HSE06 hybrid DFT predicts that the IrNi5Zn4 (101) surface in P4/mmm (7.8 Å slab) (remark: doubtful: it includes the strain energy of another functional's geometry) has a surface energy of 1.88 J/m².
r2SCAN meta-GGA predicts that Sn on the Ga site (Sn_Ga) in FeGaHf4 in P4/mcc (1-in-4 replacement) has a ΔE_sub of 0.24 eV.
BLYP gives neutral Te on the Sb site (Te_Sb) in a sheet of BiSbSnTe4 (28-atom host supercell) (remark: doubtful) a total magnetic moment per cell of 0.000 μ_B and a largest local magnetic moment (spin contribution) of 0.000 μ_B.
EAM (force field) predicts that AgPd in P-6m2 has a volume of 15.8 Å³/atom.
r2SCAN meta-GGA predicts that a neutral potassium-on-rubidium antisite in Rb₂KCu₃As₂ in R-3m (simulation box of 32 atoms) has an avg. 1NN radial relaxation around the defect (+ outward, − inward) of -0.032 Å and a largest host-atom relaxation distance of 0.144 Å.
HSE06 hybrid DFT gives a neutral vacancy on the Sb sublattice (V_Sb) (3-fold site) in Ba3Sb4Sc2 in C2/m (36-atom host supercell) a computed width of the largest electronic gap close to EF of 0.355 eV, a computed energy gap between occupied and unoccupied states of 0.355 eV, a total magnetic moment per cell of 1 μ_B and a largest local magnetic moment (spin contribution) of 0.163 μ_B.
rev-vdW-DF2 predicts that Re on the Ge site (Re_Ge) in As2Ge2Te5 in P-3m1 (dopant: Re, 12.5%) has a unit cell dimension a of 4.147 Å, a length of lattice vector c of 16.40 Å, a ⟨d⟩ from the doped site to its 6 NNs of 2.708 Å and a volume change per atom of -1.775 %.
Experimentally, undoped ZnSnAs2 (I-42d) has a band gap of 0.7 eV (polycrystal, thermal gap from Arrhenius slope of high-temperature conductivity). HSE06 hybrid DFT predicts that Au on the Sn site (Au_Sn) in chalcopyrite zinc tin arsenide (dopant: Au, 10%) (remark: doubtful: the moment doesn't fit the electron count, so bands are partly filled on this k-mesh) has a computed width of the largest electronic gap close to EF of 0.285 eV, a computed energy gap between occupied and unoccupied states of 0.000 eV, a total magnetic moment per cell of 0.750 μ_B and a largest local magnetic moment (spin contribution) of 0.109 μ_B.
rev-vdW-DF2 predicts that the C4NbTa2Ti (100) surface in I-4m2 (6.6 Å slab) has a density of states N(E) averaged over approximately EF ± 0.2 eV of 0.323 states/eV per atom.
HSE12s gives the F6FeMgSn (100) surface in C2 (5.3 Å slab) an ionisation energy of 6.65 eV.
r2SCAN meta-GGA predicts that Nb6Ta in I4/mmm has a computed band gap of 0.00 eV.
DFT (PBEsol) predicts that the (110) surface of Ti2MoAu in Fm-3m (6.7 Å film) has a surface energy of 2.22 J/m².
vdW-DF3-opt1 gives a neutral vacancy on the W sublattice (V_W) (next to 2 Ge and 8 Si) in ordered W0.5Mo0.5Ge0.25Si1.75 in Cm (36-atom host supercell) a density of states N(E) averaged over approximately EF ± 0.4 eV of 0.139 states/eV per atom.
HISS gives a sheet of MgSnO2 in Pmm2 (2 layers) a computed band gap of 2.49 eV.
r2SCAN meta-GGA predicts that neutral Te on the S site (Te_S) in AgLaS2SrTe in Cmcm (36-atom cell, μi = μi(pure element)) has an energy of formation of 0.84 eV.
r²SCAN+D3(BJ) predicts that Cl on the S site (Cl_S) (site 3 of 7) in S7TaTeW3 in P3m1 (1-in-28 replacement) has a density of states N(E) averaged over approximately EF ± 0.4 eV of 0.264 states/eV per atom.